Calculated properties

We ran r²SCAN+rVV10 on BiGeTaO6 (space group Cc, No. 9) and found that its volume per atom is 13.3 Å³ per atom.
We ran HSE06 on FeOCl-type ZrNBr and found that its volume per atom is 23.9 Å³ per atom. As measured, it has a volume of 21.37 Å³/atom (diffraction).